Computed values

Within PET-OMAD-S (machine-learned potential), tetragonal PtRh3Cu2Al6 in I4mm, No. 107 is found to have an atomic volume of 13.2 Å³/atom. Within DFT-r2SCAN, cubic La2IrRh in Fm-3m, No. 225 is found to have an atomic volume of 23.0 Å³/atom. Within DFT-r2SCAN, tetragonal Zn2SSe in P-4m2, No. 115 (P = 1.5 GPa) is found to have an atomic volume of 20.7 Å³/atom. Within DFT-HSE06, orthorhombic TiAg in Pmma, No. 51 (biaxially strained by -1.2% in the (010) plane) is found to have an atomic volume of 17.2 Å³/atom. Measurements on unstrained TiAg (P4/mmm) find a volume of 17.17 Å³/atom (diffraction). NiAs-type AlAs in P63/mmc was studied in DFT (LDA), where its atomic volume equals 17.6 Å³/atom. As measured, AlAs (F-43m) has a volume of 22.67 Å³/atom (diffraction). tetragonal Cs2Ca2AsBi in P4mm, No. 99 was studied in mBEEF, where its atomic volume equals 42.3 Å³/atom. Within r²SCAN+D4, monoclinic TeSe2 in C2/m, No. 12 (+2% axial strain in the [001] direction) is found to have an atomic volume of 28.3 Å³/atom. AgSn2 in Fm-3m was studied in HISS, where its atomic volume equals 25.4 Å³/atom. Within DFT-r2SCAN, hexagonal Y4InAl in P-6m2, No. 187 is found to have an atomic volume of 27.6 Å³/atom. Within SOGGA, tetragonal Al5P3As2 in I-4m2, No. 119 is found to have an atomic volume of 21.3 Å³/atom. rhombohedral Ge2C3 in R3m, No. 160 was studied in DFT-r2SCAN, where its atomic volume equals 10.8 Å³/atom. orthorhombic TaNbGe in Fmmm, No. 69 was studied in SevenNet-l3i5 (machine-learned potential), where its atomic volume equals 17.3 Å³/atom.